Computed values

## Hf₂ZrS₂Se₄, freestanding sheet, under an in-plane biaxial strain of -2%
PBE results
calculated minimum direct band gap: 0.489 eV

## Li₂ZrTeO₆ in R3, -0.8% (0001) biaxial strain
PBE0 results
calculated minimum direct band gap: 5.715 eV

## beta-quartz SiO₂
PBE results
calculated minimum direct band gap: 5.822 eV
experimental value: SiO2 (P42/mnm): optical gap = 8.75 eV (single crystal, 290 K, optical absorption threshold)

## CsNaClI in R3m
HSE06@PBE results
calculated minimum direct band gap: 4.415 eV

## LaBiAl₂O₆ in I4̄2m, +3.6% (001) biaxial strain
PBE results
calculated minimum direct band gap: 2.396 eV

## HfTiO₄ in R3̄m
HSE06 results
calculated minimum direct band gap: 3.332 eV

## HfZrTi2O8 in C222, +3.6% uniaxial strain along [001]
PW91 results
calculated minimum direct band gap: 2.128 eV

## Cu₂HfWO₆ in R3̄
PBEsol results
calculated minimum direct band gap: 0.575 eV

## YAl₃Ga₂N₆ in P3m1, -2.4% (0001) biaxial strain
GW (G0W0@PBEsol) results
calculated minimum direct band gap: 1.701 eV

## Cd₇SeSTe₅ in Cm, fixed Hg₇SeSTe₅ cell
SCAN results
calculated minimum direct band gap: 0.721 eV

## K2TaNbO6 in P4/mmm
HSE06@PBE results
calculated minimum direct band gap: 3.702 eV

## Bi₃SbSe₂Te₄, freestanding sheet, under an in-plane biaxial strain of +0.75%
PBE0@PBE results
calculated minimum direct band gap: 2.258 eV

## SnAsSe, freestanding sheet
HSE06@PBE results
calculated minimum direct band gap: 2.499 eV

## CaScGaC₂ in P4̄m2
GW (G0W0@PBE) results
calculated minimum direct band gap: 1.410 eV

## minrecordite CaZnC₂O₆
HSE06@PBE results
calculated minimum direct band gap: 7.210 eV

## ZnGeTi₂O₆ in R3, -1% (0001) biaxial strain
HSE03 results
calculated minimum direct band gap: 2.465 eV

## HgCdSeTe in Pmm2
HSE06 results
calculated minimum direct band gap: 0.492 eV

## Cd₂Zn₂S₃Se in Pm
HSE06 results
calculated minimum direct band gap: 1.950 eV

## Ga3AlO6 in R3, +2% biaxial strain in the (0001) plane
GW (G0W0@PBE) results
calculated minimum direct band gap: 4.496 eV
experimental value: Al0.5Ga1.5O3 (alloy, monoclinic beta, C2/m): band gap = 5.15 eV (film, XPS energy loss onset)

## LiNbO3-type MgSiO₃
PBE0@PBE results
calculated minimum direct band gap: 7.799 eV
experimental value: MgSiO3 (enstatite, Pbca): band gap = 8.8 eV (300 K, normal-incidence specular reflectance)

## CsI in Pm3̄m, fixed CsBr cell
HSE06 results
calculated minimum direct band gap: 5.026 eV
experimental value: unstrained CsI (Pm-3m): band gap = 6.1 eV (300 K, Tl-activated scintillator)

## Pb₄SeSTe₂ in P4/mmm, [001], [110] shear strain component = +4.5%
r2SCAN results
calculated minimum direct band gap: 0.219 eV

## PbCdO₂ in P4/nmm
HSE06@PBE results
calculated minimum direct band gap: 2.545 eV

## CaHBO3 in P21/c
HSE06@PBE results
calculated minimum direct band gap: 6.674 eV

## Ga₃AlN₄ in Pmm2
HSE06@PBE results
calculated minimum direct band gap: 3.579 eV
experimental value: Ga3AlN4 (alloy, P63mc): band gap = 3.95 eV (film, 106 nm, 300 K, spectroscopic ellipsometry)

## oldhamite (CaS), -0.75% (001) biaxial strain
GW (G0W0@LDA) results
calculated minimum direct band gap: 5.056 eV
experimental value: unstrained CaS (Fm-3m): smallest direct gap = 5.3 eV

## CaCdAsBr in Pmm2
revTPSS results
calculated minimum direct band gap: 1.618 eV

## Zn₂SSe in R3m
r2SCAN results
calculated minimum direct band gap: 2.040 eV

## PbZnSeTe in R3m
r2SCAN0 results
calculated minimum direct band gap: 2.753 eV

## BaTiS3 in Amm2
TPSS results
calculated minimum direct band gap: 0.891 eV
experimental value: BaTiS3 (hexagonal, P63cm): band gap = 0.3 eV (approximate value)

## hexagonal WO₃ in P6/mmm, (101̄0) plane strained biaxially by -3%, remaining dimensions unchanged
PBE results
calculated minimum direct band gap: 1.453 eV
experimental value: unstrained WO3 (P21/c): smallest direct gap = 3.5 eV (direct optical gap, photoelectrochemical)

## BiSbSTe₂, freestanding sheet, under an in-plane biaxial strain of -1%
PBE results
calculated minimum direct band gap: 1.129 eV